crystal; symmetry; method; remark; E_form [eV atom⁻¹]; measured
rhombohedral NbSi5Ta2Ti2; R3m, #160; PET-OMAD-S (machine-learned potential); -; -0.31; -
rhombohedral GeSi12Sn; R3m, #160; PBEsol; -; 0.05; -
triclinic ordered Na0.25Li0.75FeO2; P-1, #2; PBE+U; -; -1.91; -
orthorhombic HfN3TaTi; Imm2, #44; SevenNet-0 (machine-learned potential); -; -1.55; -
trigonal B2CS; P3m1, #156; LAK; doubtful: it includes the strain energy of another functional's geometry; -0.08; -
trigonal S3SeSnTa; P3m1, #156; LDA; doubtful: it includes the strain energy of another functional's geometry; -0.72; -
CaBaZr2O6; P4/mmm; r2SCAN; -; -3.50; -
hexagonal Ga2La; P6/mmm, #191; TPSS; -; -0.74; formation enthalpy -207 kJ/mol (298.15 K, liquid gallium solution calorimetry)
hexagonal CoMn2Pd; P-6m2, #187; rSCAN; "not the ground state; doubtful: it includes the strain energy of another functional's geometry"; -0.10; -
rhombohedral Co2CuNi2; R3m, #160; PET-OMat-S (machine-learned potential); -; 0.04; -
trigonal NbPtSe2Te2; P3m1, #156; rev-vdW-DF2; -; -0.28; -
monoclinic Hf2N5NbTi2; Cm, #8; r2SCAN; doubtful: it includes the strain energy of another functional's geometry; -1.79; -
orthorhombic AlAs3Ga2; C222, #21; PBE; -; -0.39; -
orthorhombic BN2Sb; Pmma, #51; rev-vdW-DF2; -; 0.22; -
monoclinic HfS8TaZr2; P2/m, #10; PBE+D3(BJ); -; -1.51; -
rhombohedral EuPbTe2; R-3m, #166; SevenNet-0 (machine-learned potential); -; -1.06; -
FeSi-type ruthenium monosilicide; P2_13, #198; r2SCAN; -; -0.66; RuSi (phase not stated): formation enthalpy -0.347 eV/atom (298 K)
rhombohedral BrPRbSc; R3m, #160; MACE-MPA-0 (machine-learned potential); -; -1.28; -
Cu2AlB2; Cmmm; WC; doubtful: it includes the strain energy of another functional's geometry; 0.19; -
rhombohedral ordered Mg0.6Zn0.4O; R-3m, #166; PBE; doubtful: it includes the strain energy of another functional's geometry; -2.06; -
Ni3Au3Sn2; R-3m; PBEsol; -; -0.08; -
hexagonal carbon dioxide; P6_222, #180; SevenNet-l3i5 (machine-learned potential); -; -0.60; -
TaNbSe5; P1; PBEsol; -; -0.48; -
Ca2TiTaO6; P4/mmm; PBE; -; -3.03; -